Calculated properties

Q: What does CAM-B3LYP give for Ag2F5Sc (No. 71)?
A: The calculated smallest direct gap is 6.808 eV.

Task: estimate the N12-SX result for S5Sb4 (No. 4) (at 3 gigapascals).
Answer: calculated smallest direct gap 1.744 eV

Task: estimate the HSE12s result for MgSeTe2Zn2 (No. 156).
Answer: calculated smallest direct gap 1.623 eV

Task: estimate the HSEsol result for ordered Cs1.5Rb0.5Se (No. 115) (at 0.5 gigapascals).
Answer: calculated smallest direct gap 2.607 eV

When Ba2BiTaO6 (R-3) is measured, the band gap is 3.2 eV (film, 40 nm, optical absorption).
Q: What does DSH give for Ba2BiTaO6 (R-3) (at 10 GPa)?
A: The calculated smallest direct gap is 4.091 eV.

Q: What does HSE12s give for AlCNSi (No. 156)?
A: The calculated smallest direct gap is 5.492 eV.

Task: estimate the HSE06 result for CsK2I3 (P-3m1) (on the lattice of RbK2I3).
Answer: calculated smallest direct gap 4.940 eV

Measurements on unstrained GeBi4Te7 (P-3m1) find a band gap of 0.22 eV (0 K, intrinsic conductivity against temperature).
Q: What does evGW0@PBEsol give for GeBi4Te7 (P-3m1) (-1.6% uniaxial strain along [11-20])?
A: The calculated smallest direct gap is 0.800 eV.

Q: What does HSE06 give for ordered Ge0.125Si0.875 (No. 25) (+3% uniaxial deformation along [001], cell otherwise fixed)?
A: The calculated smallest direct gap is 1.421 eV.

Task: estimate the HISS+SOC result for Mg5Te6Zn (No. 162) (under uniaxial strain of +1% in the [0001] direction).
Answer: calculated smallest direct gap 0.555 eV, total energy per atom referenced to zero strain 0.714 meV per atom and tension-positive uniaxial stress 0.891 GPa

Task: estimate the DSH result for O8Se3Te (No. 40) (under uniaxial strain of -2% in the [010] direction).
Answer: calculated smallest direct gap 6.031 eV

Q: What does HISS+SOC give for antiperovskite Sr3PbO (Pm-3m) (remark: doubtful: the k-points may have missed a band edge, or a crossing of bands)?
A: The calculated smallest direct gap is 0.160 eV.

Q: What does ωB97X give for CaHfN2 (No. 166)?
A: The calculated smallest direct gap is 7.018 eV.

Q: What does TASK give for Sn2TiS2Se4 (P-3m1) (+3% biaxial strain in the (0001) plane)?
A: The calculated smallest direct gap is 0.519 eV.

Task: estimate the r2SCAN+D3(BJ)-ATM result for HfLaNbO6 (No. 163) (-0.5% equibiaxial strain in (0001)).
Answer: calculated smallest direct gap 4.331 eV

Q: What does HSE06 give for Al4AsSb3 (Pmm2) (on the lattice of Ga4AsSb3)?
A: The calculated smallest direct gap is 1.483 eV.

Q: What does LDA give for RbGeP (R3m)?
A: The calculated smallest direct gap is 0.452 eV.

Q: What does HSE06 give for O5SeSrZn (No. 15) (in the SrZnTeO5 lattice)?
A: The calculated smallest direct gap is 1.983 eV.

Q: What does mBEEF give for Nb2O8SrTi (No. 12)?
A: The calculated smallest direct gap is 3.397 eV.

Q: What does LMBJ give for GeOs (No. 198) (in the OsSi lattice)?
A: The calculated smallest direct gap is 0.526 eV.

Q: What does B3LYP give for Be2Hg2SSe3 (No. 156) (in the Cd2Be2SSe3 lattice)?
A: The calculated smallest direct gap is 1.360 eV.

Task: estimate the PBEsol result for Br2F4Rb2Te (No. 139).
Answer: calculated smallest direct gap 2.354 eV

Q: What does HISS give for As3Ba3In2P (No. 5) (at 1 gigapascals)?
A: The calculated smallest direct gap is 1.798 eV.

Task: estimate the r2SCAN+D3(BJ) result for Hf2S2Se4Zr (No. 12) ((001)-plane biaxial strain: -3%, cell clamped out of plane).
Answer: calculated smallest direct gap 0.779 eV